Simulation summary

Ga2SeSTe [Cc] / SevenNet-0 (machine-learned potential) / volume 28.8 Å³/atom
Pb2ZrHfMg4 [P4/mmm] / PBEsol / volume 21.5 Å³/atom
Ga3InTe2Se2 [P1] / HSE06+D3 / volume 29.3 Å³/atom
Ga3In3N5As [Cm] / PBEsol / volume 15.0 Å³/atom
Ba2P [Fd-3m] / r²SCAN+D3(BJ)-ATM+SOC / volume 49.1 Å³/atom
UB12 [Fm-3m] / r²SCAN / volume 7.9 Å³/atom; vs lab value: volume = 8.01 Å³/atom (diffraction)
CuAsSe [Pnma] / PBEsol / volume 21.0 Å³/atom; vs lab value: CuAsSe (Pbcn): volume = 21.29 Å³/atom (diffraction)
TiWN [I41md] / r²SCAN / volume 11.9 Å³/atom
ZrI2Cl [Amm2] / HSE06+D3 / volume 38.2 Å³/atom
CuBiSrS3 [Cmcm] / PBEsol / volume 22.0 Å³/atom
Mg2CuAl [P63/mmc] / EAM (force field) / volume 19.2 Å³/atom
In6Ga2Sb5PAs2 [Cm] / MACE-MPA-0+D3(BJ) (machine-learned potential) / volume 30.5 Å³/atom